Benchmark for PbCuTe2O7 (Pbcm)

Volume. Calculations give 13.63 Å³/atom with r²SCAN and 13.63 Å³/atom with r²SCAN+U. Measurements give 13.47 Å³/atom (296 K, diffraction).